First-principles data

LDA (VWN) predicts that MnPb<sub>3</sub>O<sub>8</sub> (space group R-3m, no. 166) has a total magnetic moment per atom of 0.25 μB/atom.
DFT (LDA) gives Y<sub>2</sub>MnRu<sub>2</sub> (space group Immm, no. 71) a total magnetic moment per atom of 0.61 μB/atom.
DFT-HSE06 gives CaCoNiGe<sub>2</sub> (space group P4<sub>2</sub>/mmc, no. 131) a total magnetic moment per atom of 0.32 μB/atom.
DFT (LDA) gives Mn<sub>2</sub>PdAuSb<sub>2</sub> (space group P-4m2, no. 115) a total magnetic moment per atom of 1.47 μB/atom.
DFT-PBEsol predicts that Hf<sub>2</sub>TiRuO<sub>8</sub> (space group C2/m, no. 12) has a total magnetic moment per atom of 0.17 μB/atom.
OFR2 gives Ag2As2CuFeO8 (space group P-4, No. 81) a total magnetic moment per atom of 0.36 μB/atom.
HISS predicts that SmMn<sub>2</sub>Sn<sub>2</sub> (space group I4/mmm, no. 139) has a total magnetic moment per atom of 1.21 μB/atom.
r2SCAN+D3(BJ) gives TiHf<sub>2</sub>TaO<sub>8</sub> (space group C222, no. 21) (remark: not the ground state) a total magnetic moment per atom of 0.08 μB/atom.
HSE06+D3(BJ) predicts that TiTe2 (space group Pa-3) has a total magnetic moment per atom of 0.67 μB/atom.
HLE16 predicts that SrMnIn<sub>3</sub> (space group Pm-3m, no. 221) (uniaxially strained by +1% along [001]) has a total magnetic moment per atom of 0.00 μB/atom.
DFT-PBEsol gives Co<sub>3</sub>Pt<sub>4</sub>Cu<sub>5</sub> (space group P3m1, no. 156) a total magnetic moment per atom of 0.47 μB/atom.
DFT-PBEsol predicts that RbTiSe2 (space group C2/c) has a total magnetic moment per atom of 0.25 μB/atom.
PBEsol+SOC predicts that UAsSe (space group P4/nmm, no. 129) has a total magnetic moment per atom of 0.57 μB/atom. When UAsSe (P4/nmm) is measured, the saturation moment per atom is 0.43 μB (4.2 K, spontaneous moment from easy-axis magnetisation).
DFT (LDA) predicts that CrNi3Al2 (space group Cmmm) (spins parallel) has a total magnetic moment per atom of 0.52 μB/atom.
DFT-r2SCAN gives La<sub>2</sub>Er<sub>2</sub>In<sub>2</sub>O (space group I4/mmm, no. 139) a total magnetic moment per atom of 0.82 μB/atom.
DFT-PBEsol gives Ni<sub>2</sub>AgCu<sub>5</sub> (space group C2/m, no. 12) (uniaxially strained by +1% along [001]) a total magnetic moment per atom of 0.01 μB/atom.
DFT-PBEsol predicts that RbVS<sub>2</sub>O<sub>8</sub> (space group C2/m, no. 12) has a total magnetic moment per atom of 0.17 μB/atom.
MS-B86bl gives TiVAs (space group P-62m, no. 189) a total magnetic moment per atom of 0.42 μB/atom.
v2-sregTM gives URuGa5 (space group P4/mmm) (remark: not the ground state; doubtful: the run may have ended in a false, metastable or unconverged electronic or spin state) a total magnetic moment per atom of 0.27 μB/atom.
DFT-PBEsol gives Mg7CuO8 (space group R-3m) (at 5 GPa) a total magnetic moment per atom of 0.06 μB/atom.
DFT-r2SCAN gives FeMnCo2Pt8 (space group P-31m) (on the lattice of FeMnCo2Ni8) a total magnetic moment per atom of 0.94 μB/atom.
r2SCAN-L predicts that TaNi<sub>7</sub> (space group Fm-3m, no. 225) (uniaxially strained by -3% along [110]) (remark: doubtful) has a total magnetic moment per atom of 0.22 μB/atom.
DFT-r2SCAN gives MnFe<sub>6</sub> (space group C2/m, no. 12) (uniaxially strained by +3% along [010]) (remark: not the ground state; doubtful: it relaxed to a cell whose proportions differ from the given one's by over 8%) a total magnetic moment per atom of 2.91 μB/atom.
DFT-PBEsol predicts that FePb<sub>4</sub>S<sub>2</sub>Te<sub>3</sub> (space group I4mm, no. 107) has a total magnetic moment per atom of 0.40 μB/atom.